First-principles data

crystal & symmetry & method & electronic part of the relative permittivity at the r²SCAN level & lab value \\
\hline
Ti3Na2O7 & P21/m, no. 11 & DFT-r2SCAN & 4.14 & - \\
delafossite GaCuO2 & - & DFT-r2SCAN & 5.49 & - \\
β-Ga2O3 & C2/m & DFT-r2SCAN & 3.77 & electronic permittivity 3.72 (square of refractive index) \\
VO(AsO4) & P4/n & DFT-r2SCAN & 4.57 & - \\
Sr3Al2O9B2 & P-3m1, no. 164 & DFT-r2SCAN & 3.25 & - \\
WBaS4 & Pnna, no. 52 & DFT-r2SCAN & 4.67 & - \\
Li3Al3SbAsTe2Br2 & Pmm2 & DFT-r2SCAN & 5.39 & - \\
Ca4LiB3N6 & Im-3m, no. 229 & DFT-r2SCAN & 4.09 & - \\
AgBO2 & Cc & DFT-r2SCAN & 3.30 & - \\
Al4InN5 & P21, no. 4 & DFT-r2SCAN & 4.70 & Al0.8In0.2N (alloy, P63mc): electronic permittivity 4.57 (film, in the basal plane, 300 K, spectroscopic ellipsometry) \\
Pb5TlCs6Br18 & P-1, no. 2 & DFT-r2SCAN & 4.88 & - \\
CdPb2S3 & P21/m, no. 11 & DFT-r2SCAN & 11.52 & - \\
Lu2Sc2O6H2Se & R-3m, no. 166 & DFT-r2SCAN & 4.65 & - \\
TaCuS3 & Pnma, no. 62 & DFT-r2SCAN & 10.51 & - \\
Al3GaTe6 & P21, no. 4 & DFT-r2SCAN & 6.69 & - \\
BiGa13As12 & R3, no. 146 & DFT-r2SCAN & 12.64 & - \\
α-ZnSO4 & - & DFT-r2SCAN & 2.86 & - \\
AlLaP2 & Pnma, no. 62 & DFT-r2SCAN & 12.01 & - \\
Na2ZnSiO4 & Pc & DFT-r2SCAN & 2.64 & - \\
Be3ZnTe4 & P-43m, no. 215 & DFT-r2SCAN & 7.11 & - \\
In2Ag2SF6 & Fd-3m, no. 227 & DFT-r2SCAN & 3.91 & - \\
Zn4PS2Br & I-42m, no. 121 & DFT-r2SCAN & 5.74 & - \\
Mo2W8V2O35 & P1, no. 1 & DFT-r2SCAN & 5.34 & - \\
Zn2SiO4-II & - & DFT-r2SCAN & 3.22 & - \\